Calculated properties

formula	symmetry	case	theory	remark	atomic volume [Å³ per atom]	measured
ScZrIn intermetallic	I4mm	-	r²SCAN+SOC	-	22.9	-
MgSSe$_{4}$Zn$_{4}$	I$\bar{4}$m2	uniaxial [001] strain of +1%	DFT (LDA)	-	22.4	-
CHf$_{5}$N$_{4}$	I4/m	under 6 GPa	DFT (r2SCAN)	-	11.5	-
wurtzite beryllium monoxide	-	-	mBEEF	-	6.9	volume = 6.90 Å³/atom (diffraction)
In$_{7}$Sn$_{2}$ intermetallic	P$\bar{3}$1m	under biaxial strain of -0.8% in the (11$\bar{2}$0) plane	PET-OMat-S (machine-learned potential)	-	27.7	-
ordered Ba$_{0.5}$Ca$_{0.5}$N$_{2}$	C2	under biaxial strain of -2% in the (001) plane	PET-OMat-S (machine-learned potential)	-	15.8	-
antiperovskite Mn$_{3}$NPt	-	-	DFT-PBEsol	not the ground state	11.1	volume = 12.53 Å³/atom (diffraction)
BeCd$_{2}$SSe$_{2}$	P3m1	-	PET-MAD-S 1.6 (machine-learned potential)	-	19.2	-
AlB$_{2}$N$_{3}$	P$\bar{4}$m2	-	PET-OMat-S (machine-learned potential)	-	7.4	-
SnSe (stannous selenide)	P3m1	-	r²SCAN+rVV10	-	30.5	SnSe (Fm-3m): volume = 27.27 Å³/atom (diffraction)
GeNb$_{2}$SiV$_{2}$	P4mm	-	hybrid DFT (HSE06)	-	14.8	-
Br$_{2}$Ca$_{3}$IP	P4/mmm	-	B1WC	-	29.6	-
CdMg3SeTe3	R3m	at 2 GPa	DFT (LDA)	-	29.7	-
HfSe$_{3}$SnTe	P3m1	-	rVV10	-	27.9	-
PSc$_{4}$Se$_{3}$	Pm$\bar{3}$m	under biaxial strain of +2% in the (111) plane	DFT (r2SCAN)	-	20.3	-
Ga4P2AsSb	P3m1	-	PBEsol+D3	-	22.7	-
Fe2NiSn	F-43m	-	DFT-PBEsol	-	13.0	-
Ag$_{2}$Rh$_{5}$ intermetallic	I4/mmm	uniaxial [001] strain of +3%	DFT (r2SCAN)	-	14.9	-
Pd$_{6}$CuAu$_{2}$Zn$_{3}$ intermetallic	Cmmm	-	PET-OMat-S (machine-learned potential)	-	15.1	-
Ag$_{3}$PS$_{4}$ (silver orthothiophosphate)	P$\bar{4}$3m	under biaxial strain of +1.5% in the (111) plane	CAM-B3LYP	-	22.9	unstrained Ag3PS4 (Pmn21): volume = 21.32 Å³/atom (diffraction)
Ti2WC2Si	P-6m2	-	PET-MAD-S 1.6 (machine-learned potential)	-	11.9	-
A-type yttrium sesquioxide	P$\bar{3}$m1	under biaxial strain of +2.4% in the (0001) plane	PET-MAD-S 1.6 (machine-learned potential)	-	13.9	unstrained Y2O3 (Ia-3): volume = 15.07 Å³/atom (298 K, diffraction)
B$_{2}$LaPRh$_{2}$	I4/mmm	-	MACE-MPA-0 (machine-learned potential)	-	15.1	-
AuPbAs	P3m1	-	TM	-	23.4	-